Simulation summary

CuTa₂O₆ in No. 44 by r2SCAN+rVV10 → max. atomic spin moment m_s 0.666 Bohr magnetons
FeSb₂O₆, (100) surface slab, thickness: approx. 9 Å by HISS → max. atomic spin moment m_s 4.053 Bohr magnetons
perovskite YTiO₃, W_{Ti}, site fraction 1/8 by DFT-HSE06 (remark: doubtful: differences from other cells or methods may come from unequal k-meshes, smearings or other settings) → max. atomic spin moment m_s 2.144 Bohr magnetons
CsCr5S8 in C2/m by DFT-PBEsol (remark: not the ground state) → max. atomic spin moment m_s 2.767 Bohr magnetons
double perovskite Ba₂YOsO₆, Hf_{Y}, site fraction 1/4 by DFT-HSE06 (remark: not the ground state; doubtful: differences from other cells or methods may come from unequal k-meshes, smearings or other settings) → max. atomic spin moment m_s 1.889 Bohr magnetons
Ba2CrNbO6 in Fm-3m by LDA+U (remark: not the ground state) → max. atomic spin moment m_s 2.820 Bohr magnetons
Rb₃CrH₆ in No. 225, (110) surface, 12.3 Å thin film by HISS → max. atomic spin moment m_s 2.455 Bohr magnetons
Cs₂KNiF₆ in No. 225, (110) surface, 9.4 Å thin film by DFT-HSE06 → max. atomic spin moment m_s 2.331 Bohr magnetons
Cs₂RbFeF₆ in No. 225, (110) surface, 13.0 Å thin film by DFT-PBEsol → max. atomic spin moment m_s 4.038 Bohr magnetons
Sr₂CoReO₆ in No. 14, (010) surface, 11.0 Å thin film by BEEF-vdW (remark: not the ground state; doubtful) → max. atomic spin moment m_s 2.325 Bohr magnetons
TiMn₂O₆ in No. 162, (101̄0) surface, 4.1 Å thin film by DFT-r2SCAN (remark: not the ground state) → max. atomic spin moment m_s 2.632 Bohr magnetons
CaRuO₃, (001) surface slab, t ≈ 8 Å, outermost O atoms replaced with S by HSE03 → max. atomic spin moment m_s 1.019 Bohr magnetons
K₂HTiF₇ in No. 11, O_{F} (site 2 of 5), site fraction 1/28 by DFT-r2SCAN (remark: doubtful: the result may have an error that comes from the set-up or the analysis) → max. atomic spin moment m_s 0.689 Bohr magnetons
Sc₅RhIn₄ in No. 123 by DFT-HSE06 → max. atomic spin moment m_s 0.450 Bohr magnetons
CrAsSe in No. 198, (001) surface, 9.0 Å thin film by DFT-r2SCAN → max. atomic spin moment m_s 3.167 Bohr magnetons
Cr₂Cu₂SbS₆ in No. 12 by M05-2X → max. atomic spin moment m_s 3.140 Bohr magnetons
AgCo2NiF8 in Cmmm by DFT-HSE06 (remark: not the ground state) → max. atomic spin moment m_s 2.842 Bohr magnetons
delafossite AgInO₂ in No. 166, Ru_{Ag}, site fraction 1/7 by DD-r2SCANH (remark: doubtful: differences from other cells or methods may come from unequal k-meshes, smearings or other settings) → max. atomic spin moment m_s 1.738 Bohr magnetons
NaBiHf2O6 in C2/m, Nb substituting for Hf, 1 in 6 by DFT-r2SCAN (remark: doubtful: differences from other cells or methods may come from unequal k-meshes, smearings or other settings) → max. atomic spin moment m_s 0.430 Bohr magnetons
wolframite-type MgWO4 in P2/c, As substituting for O (next to 1 W), 1 in 16 by DFT-r2SCAN (remark: doubtful: differences from other cells or methods may come from unequal k-meshes, smearings or other settings) → max. atomic spin moment m_s 0.302 Bohr magnetons
Ba3UAgS6 in R-3c by DSH → max. atomic spin moment m_s 1.284 Bohr magnetons
La₃TaO₇ in No. 2, N_{O} (site 6 of 7), site fraction 1/28 by DFT-r2SCAN (remark: doubtful: two programs disagree under PBEsol) → max. atomic spin moment m_s 0.703 Bohr magnetons
Cu₂SO₅ in No. 12 by DFT-r2SCAN → max. atomic spin moment m_s 0.703 Bohr magnetons [experiment: ordered moment = 0.86 μB (monoclinic dolerophanite, for Cu, 1.5 K, neutron powder diffraction)]
Ag2MnF6 in C2/m by WC+U → max. atomic spin moment m_s 2.774 Bohr magnetons
Ba2IrMnO6 in Fm-3m, neutral Mn vacancy, 40-atom cell by DFT-PBEsol (remark: doubtful) → max. atomic spin moment m_s 2.779 Bohr magnetons
Hf₂ZrV₂Se₁₀ in No. 12, 2D sheet, 1 layer thick by HSE06+D3(BJ) → max. atomic spin moment m_s 1.681 Bohr magnetons
K₂MnCl₄Br₂ in No. 139, (101) surface, 11.3 Å thin film by r2SCAN+rVV10 → max. atomic spin moment m_s 3.066 Bohr magnetons
Li₈Mn₄Br₁₅Cl in No. 44 by mBEEF → max. atomic spin moment m_s 4.566 Bohr magnetons
Cu3As2O8 in P-1 by vdW-DF2 (remark: not the ground state; doubtful: the moment doesn't fit the electron count, so bands are partly filled on this k-mesh) → max. atomic spin moment m_s 0.545 Bohr magnetons
Sr₂CoCuP₂ in No. 187, (112̄0) surface, 7.8 Å thin film by HSE12s → max. atomic spin moment m_s 1.965 Bohr magnetons
hexagonal HoH₃O₃ by mTASK → max. atomic spin moment m_s 3.895 Bohr magnetons
breyite (CaSiO₃) in No. 2, In_{Ca} (site 3 of 3), site fraction 1/6 by DFT-r2SCAN (remark: doubtful) → max. atomic spin moment m_s 0.235 Bohr magnetons